revTPSS run on Mg4TeSe3 (R3m) finished: effective mass of electrons = 0.20 mₑ
DFT (PBEsol) run on WO3 (P4/nmm), -3% biaxial strain in the (001) plane (remark: doubtful) finished: effective mass of electrons = 0.25 mₑ; vs lab value: unstrained WO3 (P21/c): electron mass = 0.9 m_e (298 K, approximate value)
DFT (PBEsol) run on CuCl, atomically thin sheet finished: effective mass of electrons = 0.51 mₑ
PBE+D3(BJ) run on WMo3S8 (Imm2), uniaxial strain ε = +1.5% along [100] (remark: doubtful) finished: effective mass of electrons = 0.61 mₑ
DFT (PBE) run on BiLi2SbO6 (P4/m), in the unit cell of Li2TaSbO6 finished: effective mass of electrons = 0.24 mₑ
PBEsol+D3 run on HgCd7S8 (Cm) finished: effective mass of electrons = 0.11 mₑ
DFT-LDA run on Ca4P2O (I4/mmm), (110) plane strained biaxially by +2.25% finished: effective mass of electrons = 0.27 mₑ
DFT (PBEsol) run on Ti2SrSnO6 (P4mm) finished: effective mass of electrons = 0.88 mₑ
DFT (PBE) run on B4 ZnO finished: effective mass of electrons = 0.15 mₑ; vs lab value: electron mass = 0.3 m_e
DFT (PBEsol) run on Al2PAs (R3m) finished: effective mass of electrons = 0.32 mₑ
r2SCAN meta-GGA run on AlInSb2 (P3m1) finished: effective mass of electrons = 0.05 mₑ
DFT-LDA run on Al2Ga2P3As (Cm) finished: effective mass of electrons = 0.13 mₑ
r2SCAN meta-GGA run on Al3P2As (Pmm2) finished: effective mass of electrons = 0.31 mₑ
DFT (PBE) run on beta-Si3N4, +1.5% equibiaxial strain in (0001), other strain components zero finished: effective mass of electrons = 0.74 mₑ; vs lab value: Si3N4 (amorphous): electron mass = 0.5 m_e (film, approximate value)
PBE+D3(BJ) run on Ga3InSe3S (P3m1), (0001) plane strained biaxially by +1.2% finished: effective mass of electrons = 0.10 mₑ
DFT (PBE) run on Mo2AlAuO8 (P2) finished: effective mass of electrons = 1.94 mₑ
DFT (PBE) run on Ba2Bi2O5 (P21/c) finished: effective mass of electrons = 0.67 mₑ
r²SCAN+rVV10 run on CdI2-type HfSe2 finished: effective mass of electrons = 0.44 mₑ
DFT-LDA run on SnSiO4 (C2), (010) plane strained biaxially by +3% finished: effective mass of electrons = 0.62 mₑ
r2SCAN meta-GGA run on AlIn2P2As (P3m1), (0001) plane strained biaxially by -1.5% finished: effective mass of electrons = 0.10 mₑ
rVV10 run on Mo3WS3Te5 (Cm), +1.2% [010]/[001] shear strain finished: effective mass of electrons = 0.65 mₑ
SCAN run on calcite-type ScBO3, +3.6% [0001]/[1-100] shear strain finished: effective mass of electrons = 1.38 mₑ
DFT-LDA run on SnO (Pmn21), (010) plane strained biaxially by -1% finished: effective mass of electrons = 0.29 mₑ
PBE+D3(BJ) run on Sn2SSe3 (P-3m1) finished: effective mass of electrons = 0.28 mₑ
optB88-vdW run on W4S7Se (P3m1), uniaxial strain ε = -3% along [11-20] (remark: doubtful) finished: effective mass of electrons = 0.58 mₑ
DFT-LDA run on Se (P3121) finished: effective mass of electrons = 0.09 mₑ
GFN1-xTB (tight binding) run on Ti3HfO8 (C2/m), uniaxial strain ε = +1.5% along [010] finished: effective mass of electrons = 1.29 mₑ
DFT (PBE) run on ZnCdMgTe3 (P3m1), (0001) plane strained biaxially by +1% finished: effective mass of electrons = 0.10 mₑ
DFT (PBEsol) run on Sc3YIn2Ga3N9 (P31m), -2% uniaxial strain along [1-100] (remark: doubtful) finished: effective mass of electrons = 0.54 mₑ
DFT (PBE) run on InSc2YN4 (I-4m2), (001) plane strained biaxially by +2% finished: effective mass of electrons = 0.34 mₑ
DFT (PBE) run on ZrHfO4 (I41/a) finished: effective mass of electrons = 0.84 mₑ
SCAN run on MoWTe4 (P-6m2), +3% equibiaxial strain in (0001), other strain components zero finished: effective mass of electrons = 0.70 mₑ